First-principles data

HSE06 predicts that NaTlCa$_{2}$S$_{4}$ (Cmmm) has a computed electronic band gap of 1.45 eV.

r2SCAN predicts that NiPdSi (Pnma) (treated as non-magnetic) has a computed electronic band gap of 0.00 eV.

Measurements on FeP2 (Pnnm) find a band gap of 0.37 eV. evGW0 gives marcasite-type FeP2 (Pnnm) a computed electronic band gap of 0.50 eV.

r2SCAN gives Ba$_{3}$FeRu$_{2}$O$_{9}$ (P6$_{3}$/mmc) a computed electronic band gap of 0.00 eV.

HSE06 predicts that HfTiSe$_{6}$ (Pm) has a computed electronic band gap of 0.71 eV.

r²SCAN+rVV10 predicts that KBS$_{2}$ (Immm) has a computed electronic band gap of 2.27 eV.

As measured, CsAgCl2 (Cmcm) has a band gap of 4.17 eV (powder, UV-vis absorption). DD-r²SCANH with spin-orbit coupling gives CsAgCl$_{2}$ (Cmcm) a computed electronic band gap of 5.33 eV.

HSE06 gives Na$_{2}$Ti$_{2}$Sb$_{2}$O (I4/mmm) a computed electronic band gap of 0.00 eV.

HSE06 predicts that K$_{2}$NaAlP$_{2}$ (Ibam) has a computed electronic band gap of 2.50 eV.

HSE06 gives Cs$_{2}$KIrF$_{6}$ (Fm$\bar{3}$m) a computed electronic band gap of 4.70 eV.

PBEsol predicts that YScAl$_{4}$ (F$\bar{4}$3m) has a computed electronic band gap of 0.00 eV.

r²SCAN+rVV10 gives Tl2SeO4 (C2) a computed electronic band gap of 3.49 eV.

r2SCAN gives MnIn$_{3}$P$_{4}$ (I$\bar{4}$2m) a computed electronic band gap of 0.00 eV.

r2SCAN gives Ba$_{2}$Hg$_{2}$Te$_{3}$F$_{2}$ (I$\bar{4}$m2) a computed electronic band gap of 0.95 eV.

r²SCANh predicts that MgBe$_{3}$Se$_{4}$ (I$\bar{4}$2m) has a computed electronic band gap of 3.68 eV.

HSEsol predicts that HfIBr$_{2}$ (Amm2) has a computed electronic band gap of 0.80 eV.

r2SCAN predicts that Li3OsAl2 (P4/nmm) has a computed electronic band gap of 0.00 eV.

r2SCAN gives PbMn4Fe3O12 (Im-3) a computed electronic band gap of 0.00 eV.

HSE06 predicts that TmLuS$_{3}$ (R3) (remark: 4f levels left out) has a computed electronic band gap of 3.09 eV.

PBE gives α-CdSO4 (Pmn21) a computed electronic band gap of 3.07 eV.

HSE06 predicts that K$_{2}$HgTe (Fm$\bar{3}$m) has a computed electronic band gap of 2.37 eV.

r2SCAN gives La2MnAs2Te (Pmmn) a computed electronic band gap of 0.00 eV.

r2SCAN predicts that CaLu3ON3 (P4/mmm) has a computed electronic band gap of 0.54 eV.

r2SCAN predicts that ilmenite-type MnVO$_{3}$ (P$\bar{1}$) has a computed electronic band gap of 0.67 eV.